Calculations on Zn₅NiO₆ (space group C2/m) (+4.5% [100]/[010] shear strain) with HSE06 yield a largest single-site spin moment (m_max) of 1.732 μ_B, an E_strained − E_unstrained of 5.179 meV atom⁻¹ and a stress in shear of 3.816 GPa.

Calculations on vanadium disulfide (space group P6₃mc) with HSEsol yield a largest single-site spin moment (m_max) of 1.101 μ_B.

With r²SCAN, we obtain for MgFe₂O₃ (space group Immm) a largest single-site spin moment (m_max) of 3.594 μ_B.

Calculations on Mg₃VO₄ (space group P2/c) (under biaxial strain of -2.4% in the (100) plane) with r²SCAN yield a largest single-site spin moment (m_max) of 2.237 μ_B and a half-trace of the in-plane stress tensor (compression negative) of -9.772 GPa.

With r²SCAN, we obtain for copper niobate (space group P1̄) (remark: not the ground state) a largest single-site spin moment (m_max) of 0.692 μ_B.

With mBEEF, we obtain for La₂FeZnO₆ (space group R3̄) a largest single-site spin moment (m_max) of 1.751 μ_B.

With LDA, we obtain for In2CrN3 (space group C2/m) a largest single-site spin moment (m_max) of 2.764 μ_B.

With r²SCAN, we obtain for MgNiO₂ (space group Pmmm) a largest single-site spin moment (m_max) of 1.578 μ_B.

With PBEsol, we obtain for ilmenite-type sodium manganese trichloride (under biaxial strain of -1.5% in the (112̄0) plane) a largest single-site spin moment (m_max) of 4.436 μ_B, an E_strained − E_unstrained of 1.429 meV atom⁻¹ and a half-trace of the in-plane stress tensor (compression negative) of -0.671 GPa.

With HSE06, we obtain for NaIrF₆ (space group R3̄) (uniaxial strain ∥ [11̄00]: +1.5%) a largest single-site spin moment (m_max) of 1.400 μ_B.

With mBJ, we obtain for ZnCrF₆ (space group R3̄) (uniaxial strain ∥ [0001]: +2.4%) a largest single-site spin moment (m_max) of 1.602 μ_B.

With HSE06, we obtain for Cu2CrAlO4 (space group C2/m) a largest single-site spin moment (m_max) of 2.834 μ_B.

With r²SCAN, we obtain for LaMnSbO₆ (space group P312) a largest single-site spin moment (m_max) of 2.648 μ_B.

Calculations on ilmenite nickel titanate (space group R3̄) (uniaxial strain ∥ [0001]: -0.5%) with HSE06 (remark: not the ground state) yield a largest single-site spin moment (m_max) of 1.739 μ_B, an E_strained − E_unstrained of 0.186 meV atom⁻¹ and a uniaxial stress (+ tensile, − compressive) of -1.188 GPa. Experiment gives unstrained NiTiO3 (R-3) an ordered moment of 2.25 μB (powder, for Ni, neutron diffraction).

With HSE06, we obtain for CdMn₂SnO₆ (space group R3) a largest single-site spin moment (m_max) of 4.338 μ_B.

Calculations on TiWS₂Te₂ (space group P6̄m2) (uniaxial strain ∥ [112̄0]: +2%) with optB88-vdW yield a largest single-site spin moment (m_max) of 0.187 μ_B.

With TASK, we obtain for orthorhombic copper germanate (space group Pmma) (uniaxial ε_[010] = -1.5%, ε⊥ = 0) (remark: not the ground state) a largest single-site spin moment (m_max) of 0.704 μ_B.

Calculations on KSmTe2 (space group R-3m) with HSE06 yield a largest single-site spin moment (m_max) of 5.149 μ_B.

With HSE06+D3(BJ), we obtain for AuO₂F₆ (space group P1̄) (under 4 GPa pressure) a largest single-site spin moment (m_max) of 0.313 μ_B.

With N12, we obtain for Ag₂MnSnS₄ (space group I4̄2m) a largest single-site spin moment (m_max) of 3.998 μ_B.

With v2-sregTM, we obtain for RuHCl6 (space group C2/m) (at 2 GPa) a largest single-site spin moment (m_max) of 1.658 μ_B.

Calculations on W₃Co (space group Pm3̄n) (keeping the V₃Co lattice) with r²SCAN (remark: doubtful: two programs disagree under PBEsol) yield a largest single-site spin moment (m_max) of 1.026 μ_B.

With MN15, we obtain for CuSnF₆ (space group P1̄) (uniaxial strain ∥ [010]: -3%) a largest single-site spin moment (m_max) of 0.856 μ_B.

With LAK, we obtain for TiCrNiAl (space group F4̄3m) (uniaxial ε_[001] = +2.4%, ε⊥ = 0) a largest single-site spin moment (m_max) of 3.747 μ_B.